Calculated properties

Compound & Symmetry & System & Theory & Result & experiment \\
\hline
Y$_{5}$GaN$_{6}$ & P2/m, No. 10 & - & HSE12 & calculated energy band gap 1.78 eV & - \\
scandium monogermanide & Cmcm, No. 63 & - & LDA & V/N 18.0 Å^3/atom & - \\
Cs$_{3}$RbAu$_{2}$P$_{2}$ & Pm, No. 6 & - & r2SCAN & electron band mass 0.42 m_0 & - \\
BeZn$_{3}$S$_{2}$Se$_{2}$ & Amm2, No. 38 & - & PBEsol & V/N 19.4 Å^3/atom & - \\
ScCu$_{5}$ & P6/mmm, No. 191 & - & HISS+SOC & calculated energy band gap 0.00 eV & - \\
NaSrSb & F$\bar{4}$3m, No. 216 & - & PET-MAD-S 1.6 (machine-learned potential) & longitudinal wave speed c$_{L}$ in a polycrystal 3.614 km s⁻¹; shear sound speed (polycrystalline) 2.043 km s⁻¹; θ$_{D}$^el 203.4 K & - \\
Mo$_{2}$Al & P$\bar{3}$m1, No. 164 & - & HSE03 & electronic density of states near the Fermi level (within about 0.2 eV) 0.405 states/eV per atom; avg. Fermi velocity v$_{F}$ 6.943 10⁵ m/s & - \\
Cs2CdCl3I & I4mm & - & LDA & formation energy per atom -1.77 eV atom⁻¹ & - \\
CaZr$_{2}$Ag$_{2}$ & I4/mmm, No. 139 & - & HISS & calculated energy band gap 0.00 eV & - \\
Rb$_{2}$WO$_{2}$F$_{4}$ & C2/m, No. 12 & - & r2SCAN & calculated density 5.112 g/cc; mean nearest-neighbour (NN) spacing 2.121 Å; cell parameter a 10.60 Å; b-axis lattice constant 5.890 Å; c 4.817 Å; cell angle beta (conventional cell) 91.42 ° & - \\
HfTe$_{4}$ & P4/mcc, No. 124 & - & r2SCAN & C33 77.45 GPa; C44 15.16 GPa; Poisson's ratio (Hill) 0.188; longitudinal wave speed c$_{L}$ in a polycrystal 2.951 km s⁻¹; shear sound speed (polycrystalline) 1.829 km s⁻¹; θ$_{D}$^el 188.7 K & - \\
Be$_{4}$TeSe$_{3}$ & Amm2, No. 38 & - & r2SCAN & static relative permittivity 7.7 & - \\
Rb2SrCd2O4 & C2/m & on the lattice of Rb2BaCd2O4 & HSE06 & calculated direct band gap 2.573 eV & - \\
Ta$_{5}$Zn & P$\bar{6}$2m, No. 189 & - & PET-MAD-S 1.6 (machine-learned potential) & minimum optical phonon frequency ω$_{min}$ at the Γ point (imaginary modes negative) 48.44 1/cm & - \\
Y$_{2}$CoGe & Amm2, No. 38 & - & PBEsol & V/N 20.6 Å^3/atom & - \\
Ti$_{2}$PdN & R$\bar{3}$m, No. 166 & - & r2SCAN+rVV10 & electronic density of states near the Fermi level (within about 0.2 eV) 0.549 states/eV per atom; avg. Fermi velocity v$_{F}$ 3.446 10⁵ m/s & - \\
Y$_{3}$Sc$_{2}$AlN$_{6}$ & P4/mmm, No. 123 & - & HSE12 & K$_{0}$ 193 GPa & - \\
BaPdZn$_{2}$ & R$\bar{3}$m, No. 166 & - & PBEsol & minimum optical phonon frequency ω$_{min}$ at the Γ point (imaginary modes negative) 52.74 1/cm & - \\
MgCu2SiS4 & Pmn21 & - & HSE06 & cell parameter a 7.570 Å; b-axis lattice constant 6.470 Å; c 6.198 Å; calculated density 3.366 g/cc; mean nearest-neighbour (NN) spacing 2.219 Å; average distance d$_{avg}$ from Mg to the 4 nearest atoms 2.465 Å & a = 7.563, b = 6.448, c = 6.179 Å (single crystal, single-crystal X-ray diffraction, on the paper's own axes), density 3.392 g/cm³ (orthorhombic, from X-ray cell) \\
CaMnBr$_{5}$Cl & P1, No. 1 & - & MS0 & maximum local spin moment 3.053 μB & - \\
AgAlGeO$_{4}$ & I$\bar{4}$, No. 82 & - & r2SCAN & static relative permittivity 6.7 & - \\
Ca3Hf2O7 & I4/mmm & - & WC & formation energy per atom -3.39 eV atom⁻¹ & - \\
MgTaRh$_{2}$ & I4/mmm, No. 139 & - & HISS & calculated energy band gap 0.00 eV & - \\
Rb$_{3}$CuI$_{2}$ & Immm, No. 71 & - & DD-RSH-CAM & calculated energy band gap 3.67 eV & - \\